DFT results

Crystal & Symmetry & System & expt. & Functional & Remark & Result \\
\hline
PdPtSi$_{2}$(010) surface & Pmc2$_{1}$, orthorhombic & 18.0 Å film & - & PBEsol & - & N(E) within ~0.2 eV of E$_{F}$ 0.427 states/eV per atom \\
Al$_{3}$Ir$_{2}$La & Cmcm, orthorhombic & neutral antisite Ir on the Al sublattice (9-fold site), 24-atom cell & - & PBEsol & - & N(E) within ~0.4 eV of E$_{F}$ 0.531 states/eV per atom \\
β-technetium trichloride & - & neutral interstitial Cl, 32-atom cell & - & r2SCAN+SOC & - & N(E) within ~0.4 eV of E$_{F}$ 0.581 states/eV per atom \\
SnSi$_{2}$Ge$_{3}$ & Cc, monoclinic & - & - & PBEsol & - & calculated largest E$_{g}$ near the Fermi energy 0.342 eV; calculated energy separation between the highest filled and lowest empty states 0.342 eV \\
AsSBr & P2$_{1}$/m, monoclinic & ultrathin sheet, 3 layers & - & HSE06+D3 & - & EA 4.62 eV \\
nickel tungstate & P2/c, monoclinic & Al at the W position, 25% Al & undoped NiWO4 (monoclinic wolframite, P2/c): band gap = 3.0 eV (powder, 300 K, optical absorption) & HSE06 & not the ground state; doubtful: the cell isn't fully relaxed & calculated largest E$_{g}$ near the Fermi energy 1.464 eV; calculated energy separation between the highest filled and lowest empty states 1.464 eV; M$_{tot}$ per cell 5 μB; maximum spin magnetic moment on a single atom 1.735 μB \\
FeCo5Ga4 & P4/mmm & (110) surface, 6.0 Å film & - & PBEsol+DMFT & - & calculated bandgap energy 0.00 eV \\
RhFeBaAs$_{2}$(100) surface & I-4m2, tetragonal & 4.0 Å film & - & r2SCAN+rVV10 & - & surface energy per unit area 1.01 J m-2 \\
FeNbB$_{4}$ & P6/mmm, hexagonal & neutral vacancy on the Fe sublattice, 24-atom cell & - & r2SCAN & - & N(E) within ~0.4 eV of E$_{F}$ 0.322 states/eV per atom \\
Ga$_{3}$AuPd$_{2}$Mg$_{3}$ & P-62m, hexagonal & Cu at the Mg position, 1 in 9 & - & PBEsol & - & N(E) within ~0.4 eV of E$_{F}$ 0.329 states/eV per atom \\
ZnIrYLa & F-43m, cubic & Gd at the La position, 1 in 8 & - & PET-OMat-S (machine-learned potential) & - & substitutional energy -0.31 eV \\
pentatantalum trisilicide & Fmmm, orthorhombic & Ag at the Ta position (11-fold site), 1 in 20 & - & HSE06 & - & N(E) within ~0.4 eV of E$_{F}$ 0.261 states/eV per atom \\
PtTe & - & film with its surfaces parallel to the (101) planes, about 14 Å thick, with S for the outermost Te & - & PBEsol & - & avg. NN distance r$_{NN}$ 2.469 Å; vertical height h between the lowest and highest atoms 10.46 Å; distance from a substituted site to the nearest host atom in the film 2.257 Å \\
TcRb$_{2}$Br$_{2}$I$_{4}$(001) surface & C2/m, monoclinic & 12.6 Å film & - & MS-B86bl & - & work function 5.13 eV \\
CsH$_{2}$I(100) surface & Pmmn, orthorhombic & 10.8 Å film & - & r2SCAN & doubtful: two programs disagree under PBEsol & film thickness (nucleus to nucleus) 11.54 Å \\
nickel stannate(0001) surface & R-3, rhombohedral & 9.2 Å film & - & SOGGA & doubtful: it includes the strain energy of another functional's geometry & surface energy per unit area 1.61 J m-2 \\
ordered Sn$_{0.25}$Si$_{0.75}$ & P3m1, trigonal & As at the Sn position (site 2 of 2), 1 in 8 & - & TM & - & N(E) within ~0.4 eV of E$_{F}$ 0.165 states/eV per atom \\
La$_{3}$Se$_{2}$S & P-3m1, trigonal & neutral interstitial Kr atom, 24-atom cell & - & r2SCAN & - & N(E) within ~0.4 eV of E$_{F}$ 0.527 states/eV per atom \\
MoCuAl4 & P4/mmm & (101) surface, 16.9 Å film & - & HSE06 & - & work function 4.31 eV \\
monoclinic RuFeTe4 & No. 10 & sulfur substitutional on tellurium (3-fold site), 1 out of 16 & - & r2SCAN+rVV10 & - & substitutional energy 0.11 eV \\
InSbTe$_{4}$ & C2/m, monoclinic & - & - & LDA & - & N(E) within ~0.2 eV of E$_{F}$ 0.570 states/eV per atom \\
Al$_{2}$Cu$_{3}$Ag(11-20) surface & P3m1, trigonal & 8.2 Å film & - & r2SCAN & - & avg. NN distance r$_{NN}$ 2.499 Å; film thickness (nucleus to nucleus) 7.308 Å; shortest interatomic distance 2.419 Å \\
MgCaSr$_{14}$ & P4/mmm, tetragonal & neutral interstitial H atom, 32-atom cell & - & HSEsol & - & N(E) within ~0.4 eV of E$_{F}$ 0.989 states/eV per atom \\
Sr4HfO6 & R-3c & - & - & v2-sregTM & - & calculated largest E$_{g}$ near the Fermi energy 3.819 eV; calculated energy separation between the highest filled and lowest empty states 3.819 eV \\
AlNa$_{3}$As$_{2}$ & Ibam, orthorhombic & neutral vacancy on the As sublattice, 48-atom cell & - & HSE06 & - & calculated largest E$_{g}$ near the Fermi energy 0.630 eV; calculated energy separation between the highest filled and lowest empty states 0.527 eV; M$_{tot}$ per cell 1 μB; maximum spin magnetic moment on a single atom 0.060 μB \\
InAuMg & - & film with its surfaces parallel to the (110) planes, about 9 Å thick, with Cu for the outermost Au & - & r2SCAN & - & N(E) within ~0.2 eV of E$_{F}$ 0.344 states/eV per atom \\
pyrite-type GeN$_{2}$(001) surface & Pa-3, cubic & 11.7 Å film & - & PBEsol & - & surface energy per unit area 1.82 J m-2 \\
rock-salt uranium arsenide(001) surface & - & 8.5 Å film & - & PBEsol & - & surface energy per unit area 1.14 J m-2 \\
GaNi$_{2}$V & I4/mmm, tetragonal & Nb at the vanadium position, 1 in 8 & - & PBEsol & - & N(E) within ~0.4 eV of E$_{F}$ 0.992 states/eV per atom \\
Ni3Se4O10Cl2 & C2/m & neutral O vacancy (site 1 of 3), 38-atom cell, from the pure elements & - & HSE06 & not the ground state & E$_{f}$ 1.62 eV \\
NbTiGe(10-10) surface & P-62m, hexagonal & 11.9 Å film & - & HSE06 & - & work function 4.09 eV \\
Cd$_{6}$SSe$_{2}$Te$_{3}$ & Cm, monoclinic & Ga at the Cd position (site 5 of 6), 1 in 18 & - & HSE06 & - & calculated largest E$_{g}$ near the Fermi energy 0.740 eV; calculated energy separation between the highest filled and lowest empty states 0.000 eV \\